Calculations on 2H-copper aluminum dioxide (P6<sub>3</sub>/mmc, hexagonal) (uniaxially strained by +1.6% along [11-20]) with DFT-PBEsol (remark: doubtful) yield an orientationally averaged effective hole mass (harmonic average) of 6.042 m₀. Experiment gives unstrained CuAlO2 (delafossite 3R, R-3m) a hole mass of 0.6 m_e (single crystal, in the basal plane, 300 K, ARPES).

With DFT-PBEsol, we obtain for Al2SSe2 (Cc) (on the lattice of Ga2SSe2) an average nearest-neighbor distance of 2.286 Å and a mean Al-site bond distance (CN = 4) of 2.375 Å.

With PBEsol+DMFT, we obtain for CoPd<sub>4</sub>Zn (P4/mmm, tetragonal) (under 3 GPa) a maximum long-time d-shell magnetic moment in the paramagnetic phase of 1.872 Bohr magnetons and a largest instantaneous d-electron local moment of 1.979 Bohr magnetons.

Calculations on Hf<sub>4</sub>IrZn<sub>3</sub> (Pmmm, orthorhombic) with HISS yield an atomic volume of 18 Å³/atom.